Computed values

Compound  Symmetry  Case  observed  Theory  Remark  Result
rock-salt YSb  Fm-3m  Si substituting for Sb, 1 in 16  -  PBEsol  -  DOS within ~0.4 eV of E_F 0.197 states/eV per atom
half-Heusler SnPtMn  F-43m  point defect Ir(Pt), 25% Ir  -  PBEsol  -  DOS within ~0.4 eV of E_F 0.656 states/eV per atom; spin polarization P close to the Fermi level -18.06 %; net magnetic moment of the simulation cell (spin only) 14.1 μB; maximum spin magnetic moment on a single atom 3.557 μB
Na-Cu compound NaCu2  Fd-3m  neutral point defect Va(Cu), 48-atom cell  -  PBEsol  -  DOS within ~0.4 eV of E_F 0.272 states/eV per atom
LuRu2Si2  I4/mmm  neutral Lu-on-Ru antisite, 25-atom cell  -  r²SCAN  -  DOS within ~0.4 eV of E_F 0.485 states/eV per atom
AlGaIn2Sb3As  Cm  -  -  vdW-DF-C09  -  DOS within ~0.4 eV of E_F 0.061 states/eV per atom; alloy formation enthalpy from the R3m parent compounds In2GaAlSb4 and In2GaAlAs4 29.35 meV per atom
Ni3IrGeSi3  Pm  point defect Sb(Si) (next to 2 Ge, 1 Ir and 5 Ni), 8.33% Sb  -  r²SCAN+rVV10  -  DOS within ~0.4 eV of E_F 0.278 states/eV per atom
Ba4Si7Ge  C2  -  -  LDA  -  DOS within ~0.4 eV of E_F 0.334 states/eV per atom
palladium tantalum niobium sulfide (PdTaNbS6)  Cm  neutral point defect Va(S) (site 1 of 6), 27-atom cell  -  PBE+D3(BJ)  -  DOS within ~0.4 eV of E_F 0.275 states/eV per atom
Na-Ag compound NaAg2  P6/mmm  point defect Cd(Ag), 1 in 18  -  PBE  -  DOS within ~0.4 eV of E_F 0.263 states/eV per atom
S-Al2CuMg  -  point defect Li(Mg), 1 in 12  -  r²SCAN  -  DOS within ~0.4 eV of E_F 0.251 states/eV per atom
Zn-Al compound ZnAl2  P-3m1  point defect Ga(Al), under -3% of biaxial strain in the (0001) plane ({111} on the underlying cubic axes), 5.56% Ga  -  PBEsol  -  DOS within ~0.4 eV of E_F 0.320 states/eV per atom
Si3CGe2  P3m1  neutral point defect C(Si) (next to 4 Ge), 24-atom cell  -  PBEsol  -  DOS within ~0.4 eV of E_F 0.133 states/eV per atom
Hf-Pt-Bi compound HfPtBi  I4mm  neutral point defect Hf(i), 27-atom cell  -  PBEsol  -  DOS within ~0.4 eV of E_F 0.617 states/eV per atom
MoTaSe2Te2  P3m1  under +1.2% of biaxial strain in the (0001) plane  -  PBE  -  DOS within ~0.4 eV of E_F 0.407 states/eV per atom
rutile CrO2  P42/mnm  neutral Cr vacancy, 24-atom cell  -  PW91  -  DOS within ~0.4 eV of E_F 0.333 states/eV per atom; spin polarization P close to the Fermi level 89.19 %; net magnetic moment of the simulation cell (spin only) 9.995 μB; maximum spin magnetic moment on a single atom 1.865 μB
NiCoAsP  Pmm2  -  -  LDA  -  DOS within ~0.4 eV of E_F 0.570 states/eV per atom
lanthanum chromium germanide (LaCrGe3)  P63/mmc  -  ordered moment = 1.25 μB (hexagonal BaNiO3-type, for Cr)  PBEsol  -  DOS within ~0.4 eV of E_F 0.399 states/eV per atom; spin polarization P close to the Fermi level -15.36 %; maximum spin magnetic moment on a single atom 1.396 μB
Hf2Ti5N7  P-1  Bi substituting for Ti (site 3 of 3), 1 in 10  -  PBE  -  DOS within ~0.4 eV of E_F 0.366 states/eV per atom
tungsten mononitride  P63mc  -  -  r²SCAN  -  DOS within ~0.4 eV of E_F 0.633 states/eV per atom
SnWO5  Pmma  H substituting for O (site 1 of 5), 5% H  -  rev-vdW-DF2  -  DOS within ~0.4 eV of E_F 0.160 states/eV per atom
antiperovskite AgMn3N  -  -  ordered moment = 3.1 μB (powder, for Mn, 4.2 K, neutron diffraction)  r²SCAN  -  DOS within ~0.4 eV of E_F 0.278 states/eV per atom; spin polarization P close to the Fermi level -30.36 %; maximum spin magnetic moment on a single atom 3.644 μB
Sn2Si3Ge3C2  P3m1  -  -  r²SCAN  -  DOS within ~0.4 eV of E_F 0.161 states/eV per atom
Ca2As5P  Cm  -  -  optB88-vdW  -  DOS within ~0.4 eV of E_F 0.124 states/eV per atom; alloy formation enthalpy from the C2/m parent compounds CaAs3 and CaP3 8.748 meV per atom
rutile VO2  P42/mnm  Cr substituting for V, 25% Cr  -  PBE  -  DOS within ~0.4 eV of E_F 0.445 states/eV per atom; spin polarization P close to the Fermi level 81.80 %; net magnetic moment of the simulation cell (spin only) 4.999 μB; maximum spin magnetic moment on a single atom 2.095 μB
Ru-Co-Al compound Ru3CoAl6  P3m1  neutral point defect Va(Al) (site 2 of 6), 30-atom cell  -  PBEsol  -  DOS within ~0.4 eV of E_F 0.653 states/eV per atom
MoWGeSi3  Amm2  point defect Cu(Ge), 1 in 6  -  r²SCAN  -  DOS within ~0.4 eV of E_F 0.243 states/eV per atom
ZnSnSeTe  R3m  point defect In(Sn), 1 in 7  -  PBEsol  -  DOS within ~0.4 eV of E_F 0.252 states/eV per atom
tantalum niobium vanadium nitride (TaNb2V3N6)  P31m  -  -  LDA  -  DOS within ~0.4 eV of E_F 0.548 states/eV per atom; alloy formation enthalpy from the P3m1 parent compounds NbVN2 and TaVN2 -0.771 meV per atom
In8N7As  Cm  point defect Zn(In) (site 8 of 8), 12.5% Zn  -  PBE+rVV10L  doubtful  DOS within ~0.4 eV of E_F 0.164 states/eV per atom
Fe-Co compound FeCo5  P-6m2  point defect Al(Co) (site 2 of 3), 20% Al  -  RPBE  -  DOS within ~0.4 eV of E_F 1.066 states/eV per atom; spin polarization P close to the Fermi level -56.24 %; net magnetic moment of the simulation cell (spin only) 8.522 μB; maximum spin magnetic moment on a single atom 2.632 μB
barium gallium hydride (BaGa2H2)  P-3m1  -  -  LDA  -  DOS within ~0.4 eV of E_F 0.064 states/eV per atom
molybdenum aluminum boride (MoAlB)  C2/c  point defect Mn(Mo), 1 in 10  -  r²SCAN  -  DOS within ~0.4 eV of E_F 0.243 states/eV per atom; spin polarization P close to the Fermi level 13.19 %; maximum spin magnetic moment on a single atom 2.708 μB